Simulation summary

Formula	Symmetry	Case	Method	Remark	Result	experiment
VMn₂Al	Fm3̄m	-	DFT-PBEsol	doubtful	density of states within about 0.2 eV of the Fermi level 0.721 states/eV per atom; mean Fermi velocity 2.216 10⁵ m/s; spin polarisation near the Fermi level -90.72 %; largest spin moment on one atom 1.325 μB	ordered moment 1.5 μB (for Mn, give or take 0.3, by neutron diffraction)
HfMoSi₂C₄	P3m1	-1% (0001) biaxial strain	rev-vdW-DF2	doubtful: the average over energy may be far from the value at the Fermi level itself, and can even change the other way	density of states within about 0.2 eV of the Fermi level 0.411 states/eV per atom	-
Sc4Te3	R-3m	-	rVV10	-	density of states within about 0.2 eV of the Fermi level 0.844 states/eV per atom; shear modulus (Hill average) 29.38 GPa; Young's modulus (Hill average) 75.40 GPa; elastic constant C11 95.35 GPa; elastic constant C12 26.50 GPa; elastic constant C13 47.56 GPa	-
Nb₅Ga	P2/m	uniaxial [100] strain of +0.75%	r2SCAN+D3(BJ)	-	density of states within about 0.2 eV of the Fermi level 0.819 states/eV per atom	-
YMgRh₂Ge₂	P3̄m1	-	DFT (LDA)	-	density of states within about 0.2 eV of the Fermi level 0.429 states/eV per atom	-
NbRh	P2/m	pressure: 9 GPa	DFT-r2SCAN	-	density of states within about 0.2 eV of the Fermi level 0.922 states/eV per atom	-
BaLaCoO₄	I4mm	-	DFT-PBEsol	-	density of states within about 0.2 eV of the Fermi level 0.381 states/eV per atom; spin polarisation near the Fermi level -68.56 %; largest spin moment on one atom 1.887 μB	-
W₆B₃C	Amm2	-	DFT-r2SCAN	-	density of states within about 0.2 eV of the Fermi level 0.474 states/eV per atom	-
L10 VIr	P4/mmm	+0.5% biaxial strain in the (100) plane	revTPSS	-	density of states within about 0.2 eV of the Fermi level 1.071 states/eV per atom; mean Fermi velocity 4.534 10⁵ m/s; energy relative to the unstrained cell 1.145 meV/atom; mean in-plane stress, positive in tension 3.025 GPa	-
Sc₃Rh₂	P3̄m1	same cell size and shape as Sc₃Pt₂	DFT-r2SCAN	-	density of states within about 0.2 eV of the Fermi level 0.745 states/eV per atom; Drude plasma energy (mean over directions) 3.700 eV; Drude plasma energy (in the basal plane) 3.317 eV; Drude plasma energy (along c) 4.366 eV; resistivity times mean free path, ρλ (mean over directions) 14.95 10⁻¹⁶ Ω m²; resistivity times mean free path, ρλ (in the basal plane) 19.06 10⁻¹⁶ Ω m²	-
HfPdCuSi₂	I4̄m2	-	DFT-HSE06	-	density of states within about 0.2 eV of the Fermi level 0.200 states/eV per atom	-
NbRu₂Mo₃	Amm2	-	r2SCAN+SOC	-	density of states within about 0.2 eV of the Fermi level 0.766 states/eV per atom	-